## PtTa2Te5Se (space group Cm)
r²SCAN+rVV10 results
volume: 26.8 A^3/atom

## Mo16AgAu (space group C2/m)
r2SCAN results
volume: 15.9 A^3/atom

## bcc Nb
HISS+SOC results
volume: 17.9 A^3/atom
experiment: volume 18.07 Å³/atom (diffraction)

## β-quartz GeO2
r2SCAN results
volume: 16.3 A^3/atom
experiment: GeO2 (P42/mnm): volume 9.22 Å³/atom (diffraction)

## PbMgSn2Te4 (space group Cmmm)
WC results
volume: 30.2 A^3/atom

## Pb5STe4 (space group R-3m)
SevenNet-l3i5 (machine-learned potential) results
volume: 33.6 A^3/atom

## Zn3ScInSe6 (space group R3)
r2SCAN results
volume: 25.8 A^3/atom

## InGaAl2N3P (space group Imm2)
PBEsol results
volume: 13.9 A^3/atom

## NaTaF6 (space group Fm-3m), under biaxial strain of +1% in the (111) plane
HSE06 results
volume: 18.7 A^3/atom

## Zn4Cu3 (space group I4/mmm)
PET-OMat-S (machine-learned potential) results
volume: 13.3 A^3/atom

## C4H8N2S2 (space group C2/c)
r²SCAN+rVV10 results
volume: 9.2 A^3/atom
experiment: volume 9.57 Å³/atom (273 K, diffraction)

## Ag5Cu3 (space group P4/mmm)
PET-MAD-S 1.6 (machine-learned potential) results
volume: 15.2 A^3/atom

## C18H12N4 (space group P-1)
HSE06+D3 results
volume: 10.8 A^3/atom
experiment: volume 11.19 Å³/atom (295 K, diffraction)

## Zr4TaN4 (space group I4/m), +2% biaxial strain in the (001) plane
PET-OMat-S (machine-learned potential) results
volume: 13.4 A^3/atom

## Cd4HgSe2Te3 (space group R3m), at p = 2 GPa
GAM results
volume: 33.9 A^3/atom

## LiCrSe2 (space group R-3m)
HSE03 results
volume: 18.5 A^3/atom

## K2NiF4-type Ca2GeO4, under biaxial strain of +0.75% in the (100) plane
HSE06 results
volume: 11.8 A^3/atom
experiment: unstrained Ca2GeO4 (Pnma): volume 14.46 Å³/atom (295 K, diffraction)

## TlGaF6 (space group R-3)
PBEsol results
volume: 13.5 A^3/atom

## Ti8Co7Ir (space group I4/mmm)
PBEsol results
volume: 13.0 A^3/atom

## SrIn5O8 (space group F-43m)
N12 results
volume: 14.6 A^3/atom

## WTi2Mo2C5 (space group R3m), -2.4% biaxial strain in the (0001) plane
PBEsol results
volume: 9.8 A^3/atom

## C4H5N2O3P (space group P2_1/c), at p = 2 GPa
PET-MAD-S 1.6+D3(BJ) (machine-learned potential) results
volume: 9.1 A^3/atom
experiment: C4H5N2O3P (P21/c) at ambient pressure: volume 10.90 Å³/atom (293 K, diffraction)

## HCl (space group Pnma), at 1.5 GPa
r²SCAN+D3(BJ) results
volume: 15.9 A^3/atom
experiment: HCl (Cmc21) at ambient pressure: volume 19.77 Å³/atom (diffraction)

## D022 NbAl3
WC results
volume: 15.7 A^3/atom

## CuInI4 (space group C2/m)
PBEsol+D3(BJ) results
volume: 30.1 A^3/atom

## SrCaP4 (space group C2), at p = 1 GPa
r2SCAN results
volume: 21.9 A^3/atom

## MoCo4Al5 (space group P4/mmm)
r2SCAN results
volume: 12.0 A^3/atom

## Cr10FeCo (space group I4/mmm)
r2SCAN results
remark: doubtful
volume: 11.2 A^3/atom

## Bi2YS4Cl (space group C2/m)
r2SCAN results
volume: 24.8 A^3/atom

## MgZrPd2 (space group I-4m2)
PBEsol results
volume: 17.1 A^3/atom

## Mg2CdZnS4 (space group P3m1), P3m1 chemical order, 20% hetero-pairs
HSE06 results
volume: 22.7 A^3/atom

## W2VCo2Si4 (space group P3m1)
PET-OMat-S (machine-learned potential) results
volume: 14.7 A^3/atom